{"formula": "eta-AuSn4", "sg": "Ccce", "case": "started as Ccce", "xc": "r2SCAN", "calculated E_gap [eV]": 0.0}
{"formula": "Ag6ZnGa", "sg": "P-6m2", "case": "under 9 GPa", "xc": "r2SCAN+D3(BJ)", "calculated E_gap [eV]": 0.0}
{"formula": "MnFe3", "sg": "Pmma", "case": "+1.5% uniaxial strain along [100]", "xc": "HSE06", "calculated E_gap [eV]": 0.0}
{"formula": "LaScO3", "sg": "P3m1", "experiment": "LaScO3 (Pnma): band gap 6.0 eV (onset of optical conductivity)", "xc": "revTPSS", "calculated E_gap [eV]": 3.7}
{"formula": "Zr2Co2Li", "sg": "Immm", "xc": "mBEEF", "calculated E_gap [eV]": 0.0}
{"formula": "MgCdZn4Se6", "sg": "Cm", "xc": "mBJ", "calculated E_gap [eV]": 2.8}
{"formula": "Cu2ZnGeTe4", "sg": "Ama2", "case": "-0.75% axial strain in the [010] direction", "xc": "HSE06", "calculated E_gap [eV]": 0.4}
{"formula": "C16H4Cl4N4", "sg": "P-1", "case": "+1% biaxial strain in the (001) plane", "xc": "PBE0", "calculated E_gap [eV]": 3.0}
{"formula": "Ni4BiSn2Sb", "sg": "I4/mmm", "xc": "r2SCAN+rVV10", "calculated E_gap [eV]": 0.0}
{"formula": "TiMoSe2Te2", "sg": "P3m1", "case": "biaxially strained by +2.4% in the (0001) plane", "xc": "vdW-DF-cx", "calculated E_gap [eV]": 0.0}
{"formula": "NaGeP", "sg": "P63mc", "xc": "evGW0@r2SCAN", "calculated E_gap [eV]": 1.4}
{"formula": "LiTaO3", "sg": "R-3c", "experiment": "LiTaO3 (R3c): band gap 4.8 eV", "xc": "HSE06", "calculated E_gap [eV]": 4.8}
{"formula": "LuGaH4F2", "sg": "I4/mmm", "xc": "HSE06", "calculated E_gap [eV]": 3.3}
{"formula": "InGa3AsBi3", "sg": "Amm2", "case": "in the InGa3AsSb3 lattice", "xc": "MN15", "remark": "doubtful: the k-mesh, or the interpolation on it, may be too coarse", "calculated E_gap [eV]": 0.9}
{"formula": "TiW2AlC2", "sg": "P63/mmc", "xc": "HSE06", "calculated E_gap [eV]": 0.0}
{"formula": "SrCu2O3", "sg": "Pmmn", "case": "-3% strain along the [001] axis, no transverse cell relaxation", "xc": "BLYP", "calculated E_gap [eV]": 0.0}